Computed values

tetragonal Al$_{6}$VTi (space group P4/mmm) was studied in DFT (LDA), where its DOS within ~0.2 eV of E$_{F}$ equals 0.344 states/eV per atom.

Within DFT-PBEsol, tetragonal Zn$_{4}$LuMg$_{2}$ (space group I4/mmm) is found to have a DOS within ~0.2 eV of E$_{F}$ of 0.326 states/eV per atom.

Heusler GaMnCo$_{2}$ (space group Fm-3m) (+1.5% axial strain in the [111] direction) was studied in LAK, where its DOS within ~0.2 eV of E$_{F}$ equals 0.918 states/eV per atom, its mean Fermi speed equals 2.817 10⁵ m/s, its spin polarization near the Fermi level equals -50.70 % and its largest atomic spin magnetic moment equals 3.175 Bohr magnetons. In the lab, unstrained GaMnCo2 (L21, Fm-3m) shows an ordered moment of 3 μB (for Mn).

rhombohedral rhodium metal (space group R-3m) was studied in DFT-r2SCAN, where its DOS within ~0.2 eV of E$_{F}$ equals 1.475 states/eV per atom, its mean Fermi speed equals 4.118 10⁵ m/s, its intraband plasma frequency ω$_{p}$ (isotropic average) equals 8.106 eV, its ħω_p,ab equals 8.237 eV, its ħω_p,c equals 7.839 eV and its ρ$_{0λ}$ averaged over transport directions equals 4.119 10⁻¹⁶ Ω m². When Rh (Fm-3m) is measured, the plasma energy is 4.16 eV (from infrared Drude fit, optical) and the product of resistivity and mean free path is 4.5 10⁻¹⁶ Ω m² (film, by Fuchs' model, Fuchs-Sondheimer fit of resistivity against thickness).

rhombohedral ordered Zn$_{0.75}$Cd$_{0.25}$ (space group R-3m) (using the Zn$_{3}$In cell parameters) was studied in GAM (remark: doubtful: it relaxed to a cell whose proportions differ from the given one's by over 8%), where its DOS within ~0.2 eV of E$_{F}$ equals 0.372 states/eV per atom and its mean Fermi speed equals 10.83 10⁵ m/s.

Within HISS, rhombohedral Au$_{3}$Sr$_{2}$Ge (space group R-3m) (-0.75% isotropic strain within the (0001) plane) is found to have a DOS within ~0.2 eV of E$_{F}$ of 0.400 states/eV per atom, a strain energy per atom of 0.588 meV atom⁻¹ and a direction-averaged in-plane stress σ$_{ip}$ (positive for tension) of -0.492 GPa.

Within DFT-HSE06, cubic SnInSb (space group F-43m) (using the AgSnSb cell parameters) is found to have a DOS within ~0.2 eV of E$_{F}$ of 0.520 states/eV per atom and a mean Fermi speed of 12.81 10⁵ m/s.

Within DFT-HSE06, Zr4AgGa (space group I422) (-1.6% uniaxial strain along [100]) is found to have a DOS within ~0.2 eV of E$_{F}$ of 0.815 states/eV per atom.

monoclinic Ga$_{2}$InBSb$_{4}$ (space group Pm) (+2% isotropic strain within the (001) plane) was studied in DFT-r2SCAN (remark: doubtful: the average over energy may be far from the value at the Fermi level itself, and can even change the other way), where its DOS within ~0.2 eV of E$_{F}$ equals 0.049 states/eV per atom.

Within DFT-r2SCAN, tetragonal GaPd$_{2}$Mg (space group P4/mmm) (remark: doubtful: it relaxed to a cell whose proportions differ from the given one's by over 8%) is found to have a DOS within ~0.2 eV of E$_{F}$ of 0.355 states/eV per atom, a mean Fermi speed of 7.844 10⁵ m/s, a Voigt–Reuss–Hill shear modulus of 34.13 GPa, an aggregate Young's modulus Y (VRH) of 94.35 GPa, a second-order elastic constant C$_{11}$ of 205.7 GPa and a second-order elastic constant C$_{12}$ of 69.75 GPa.

hexagonal SnCuBa (space group P-6m2) (using the BaAuSn cell parameters) was studied in WC, where its DOS within ~0.2 eV of E$_{F}$ equals 0.459 states/eV per atom and its mean Fermi speed equals 4.727 10⁵ m/s.

tetragonal AlMn$_{3}$Cr$_{2}$ (space group P4/mmm) (-1.5% isotropic strain within the (001) plane) was studied in DFT-r2SCAN, where its DOS within ~0.2 eV of E$_{F}$ equals 0.495 states/eV per atom, its strain energy per atom equals 8.724 meV atom⁻¹ and its direction-averaged in-plane stress σ$_{ip}$ (positive for tension) equals -8.493 GPa.

trigonal Mo$_{2}$NbSe$_{2}$Te$_{4}$ (space group P3m1) (external pressure of 4.5 GPa) was studied in r2SCAN+rVV10, where its DOS within ~0.2 eV of E$_{F}$ equals 0.403 states/eV per atom.

Within WC, VRe (space group Pm-3m) is found to have a DOS within ~0.2 eV of E$_{F}$ of 0.490 states/eV per atom and a mean Fermi speed of 5.108 10⁵ m/s.

Within DFT-r2SCAN, Ca2La4CoNi3 (space group Cm) (-1% biaxial strain in the (001) plane) is found to have a DOS within ~0.2 eV of E$_{F}$ of 0.797 states/eV per atom, a strain energy per atom of 1.425 meV atom⁻¹ and a direction-averaged in-plane stress σ$_{ip}$ (positive for tension) of -0.800 GPa.

tetragonal Co$_{4}$Si (space group I4/m) was studied in WC, where its DOS within ~0.2 eV of E$_{F}$ equals 1.326 states/eV per atom, its spin polarization near the Fermi level equals -55.37 % and its largest atomic spin magnetic moment equals 1.205 Bohr magnetons.

Within optB86b-vdW, tetragonal RhPtW (space group I4mm) is found to have a DOS within ~0.2 eV of E$_{F}$ of 0.749 states/eV per atom, a mean Fermi speed of 5.058 10⁵ m/s, an intraband plasma frequency ω$_{p}$ (isotropic average) of 6.493 eV, a ħω_p,ab of 7.527 eV, a ρ$_{0λ}$ averaged over transport directions of 6.954 10⁻¹⁶ Ω m² and an in-plane ρ$_{0}$ × λ (⊥ c) of 5.314 10⁻¹⁶ Ω m².

cubic AgLiPtSb (space group F-43m) (using the PtPdAgSb cell parameters) was studied in AM05, where its DOS within ~0.2 eV of E$_{F}$ equals 0.282 states/eV per atom and its mean Fermi speed equals 8.588 10⁵ m/s.

Within DFT-r2SCAN, TiPdNiGa (space group F-43m) (on the lattice of TiPdNiAl) is found to have a DOS within ~0.2 eV of E$_{F}$ of 0.791 states/eV per atom, a mean Fermi speed of 3.019 10⁵ m/s, a largest atomic spin magnetic moment of 0.000 Bohr magnetons, an intraband plasma frequency ω$_{p}$ (isotropic average) of 3.934 eV and a ρ$_{0λ}$ averaged over transport directions of 10.45 10⁻¹⁶ Ω m².

monoclinic SnHfSe$_{2}$Te$_{2}$ (space group C2/m) (+1% isotropic strain within the (100) plane) was studied in r2SCAN+D3(BJ) (remark: doubtful: it relaxed to a cell whose proportions differ from the given one's by over 8%), where its DOS within ~0.2 eV of E$_{F}$ equals 0.359 states/eV per atom, its strain energy per atom equals 1.490 meV atom⁻¹ and its direction-averaged in-plane stress σ$_{ip}$ (positive for tension) equals 0.744 GPa.

niobium gallium carbide MAX phase (space group P6$_{3}$/mmc) (-1.2% isotropic strain within the (11-20) plane) was studied in DFT-r2SCAN, where its DOS within ~0.2 eV of E$_{F}$ equals 0.421 states/eV per atom, its strain energy per atom equals 4.572 meV atom⁻¹ and its direction-averaged in-plane stress σ$_{ip}$ (positive for tension) equals -4.396 GPa.

Within DFT-PBEsol, trigonal GaIn$_{2}$La$_{3}$ (space group P-3m1) (-1.5% axial strain in the [11-20] direction) is found to have a DOS within ~0.2 eV of E$_{F}$ of 0.633 states/eV per atom, a strain energy per atom of 1.135 meV atom⁻¹ and a uniaxial normal stress (compression negative) of -0.806 GPa.

Ca2Pd2Mg (space group Immm) was studied in DFT-r2SCAN, where its DOS within ~0.2 eV of E$_{F}$ equals 0.399 states/eV per atom, its intraband plasma frequency ω$_{p}$ (isotropic average) equals 5.107 eV and its ρ$_{0λ}$ averaged over transport directions equals 14.56 10⁻¹⁶ Ω m².

tetragonal CuMoTi (space group P4/nmm) (-1.5% isotropic strain within the (100) plane) was studied in TASK, where its DOS within ~0.2 eV of E$_{F}$ equals 0.453 states/eV per atom.

trigonal Sn$_{2}$Ir$_{2}$Cd (space group P-3m1) (under biaxial strain of +3% in the (0001) plane, other dimensions fixed) was studied in DFT-HSE06, where its DOS within ~0.2 eV of E$_{F}$ equals 0.369 states/eV per atom, its strain energy per atom equals 32.08 meV atom⁻¹ and its direction-averaged in-plane stress σ$_{ip}$ (positive for tension) equals 8.122 GPa.

Within BLYP, GaSi5 (space group P-6m2) is found to have a DOS within ~0.2 eV of E$_{F}$ of 0.439 states/eV per atom.

Within rev-vdW-DF2, orthorhombic Si$_{4}$C$_{3}$Ge (space group Pmm2) is found to have a DOS within ~0.2 eV of E$_{F}$ of 0.101 states/eV per atom.

CrFePt2 (space group I-4m2) was studied in DFT-PBEsol, where its DOS within ~0.2 eV of E$_{F}$ equals 0.885 states/eV per atom, its mean Fermi speed equals 2.850 10⁵ m/s, its spin polarization near the Fermi level equals -63.79 %, its Voigt–Reuss–Hill shear modulus equals 112.1 GPa, its aggregate Young's modulus Y (VRH) equals 287.3 GPa and its second-order elastic constant C$_{11}$ equals 319.4 GPa.

orthorhombic Ge$_{3}$Al$_{5}$ (space group Cmmm) was studied in DFT-r2SCAN (remark: doubtful), where its DOS within ~0.2 eV of E$_{F}$ equals 0.369 states/eV per atom.

Within OFR2, hexagonal InSc$_{3}$ (space group P6$_{3}$/mmc) (using the Ti$_{3}$In cell parameters) is found to have a DOS within ~0.2 eV of E$_{F}$ of 1.604 states/eV per atom.

orthorhombic Pt$_{2}$W (space group Immm) (external pressure of 12 GPa) was studied in DFT-r2SCAN, where its DOS within ~0.2 eV of E$_{F}$ equals 0.513 states/eV per atom and its mean Fermi speed equals 6.085 10⁵ m/s.

trigonal TaSnTiS$_{6}$ (space group P3m1) was studied in HSE06+D3(BJ), where its DOS within ~0.2 eV of E$_{F}$ equals 0.228 states/eV per atom.